Simulation summary

formula  space group  case  measured  functional  remark  result
TiRuW2N4  Pmm2  on the lattice of TiNbW2N4  -  LDA  -  density of states within about 0.2 eV of the Fermi level 0.522 states/eV per atom
Be3CdS2Se2  R3m  on the lattice of Be3ZnS2Se2  -  GGA-PBEsol  -  static permittivity 9.0
CsSnS3  P-1  -  band gap = 2.44 eV (triclinic)  DD-RSH-CAM  -  computed band gap 3.63 eV
SrHfO3 (strontium hafnate)  Cmcm  -  SrHfO3 (Pnma): band gap = 6.1 eV (film, spectroscopic ellipsometry)  evGW@r2SCAN  -  computed smallest direct gap 5.514 eV
NaMnSb  P4/nmm  -0.5% uniaxial strain along [100]  -  r²SCAN  -  net moment 0.00 μB/atom
Rb2CdF6  Fm-3m  -  -  AM05  doubtful: a missing or small moment may come from starting with too little spin, or none  computed band gap 0.00 eV
Bi4S3SeTe2  R3m  -  -  PET-MAD-S 1.6+D3(BJ) (machine-learned potential)  -  elastic constant C44 19.47 GPa; Poisson's ratio (Hill average) 0.268
SrTl  Pm-3m  -  -  GGA-PBEsol  without LO-TO splitting  top optical phonon 92 cm-1
cubic CaSiO3 perovskite  Pm-3m  +4.5% biaxial strain in the (110) plane  unstrained CaSiO3 (P-1): volume = 12.18 Å³/atom (diffraction)  B1WC  -  volume 9.6 Å³/atom
K2NaIBr2  Immm  -  -  r²SCAN  -  volume 35.2 Å³/atom
argutite (germanium dioxide)  -  +3.6% shear strain between [001] and [100]  unstrained GeO2 (rutile-type, P42/mnm): highest zone-centre phonon = 873 cm⁻¹ (300 K, micro-Raman spectroscopy)  SOGGA  without LO-TO splitting  top optical phonon 823 cm-1
Hf3SSe2Te3  P3m1  -1.5% biaxial strain in the (0001) plane  -  optB86b-vdW  -  density of states within about 0.2 eV of the Fermi level 0.240 states/eV per atom
BeZnTe2  R3m  -  -  r2SCAN+D3(BJ)-ATM+SOC  -  volume 25.2 Å³/atom
Sr2Tl3GaP4  Cm  -  -  LDA  doubtful: it includes the strain energy of another functional's geometry  energy of mixing from SrGa2P2 and SrTl2P2 in the R-3m structure 10.85 meV/atom
Ta5V3W2Ru2  I4mm  -  -  LDA  doubtful: it includes the strain energy of another functional's geometry  energy of formation -0.17 eV/atom
Cd3BiClI2  Pm  -  -  HSE12s  -  mean electron mass 0.12 m_e
Ca5MgSe6  Cm  -  -  MACE-MPA-0 (machine-learned potential)  -  volume 34.6 Å³/atom
IrB  P4/nmm  -  -  BEEF-vdW  -  resistivity times mean free path, ρλ (in the basal plane) 8.925 10⁻¹⁶ Ω m²; resistivity times mean free path, ρλ (along c) 24.19 10⁻¹⁶ Ω m²
MgYCu2  P4/mmm  -  -  r²SCAN  -  resistivity from phonons at 300 K (in the basal plane) 19.54 μΩ cm; resistivity from phonons at 300 K (along c) 16.05 μΩ cm; electron-phonon coupling constant λ 0.512; electrons' mean free path at 300 K 6.162 nm
SrTiO3  Imma  -  -  r²SCAN  -  highest zone-centre vibration of the computed cell 835.8 cm⁻¹
LiLuRuH6  F-43m  -  -  PET-OMAD-S (machine-learned potential)  without LO-TO splitting  top optical phonon 1904 cm-1
NiAu3  P4/mmm  -4.5% biaxial strain in the (001) plane  -  EAM (force field)  -  lowest optical phonon at the zone centre (negative if imaginary) 56.65 cm⁻¹
Pb7SSe5Te  R3m  -  -  GGA-PBEsol  without LO-TO splitting  top optical phonon 202 cm-1
In4AlP4Sb  Imm2  +1.5% uniaxial strain along [010], other dimensions held  -  r²SCAN  -  computed band gap 0.61 eV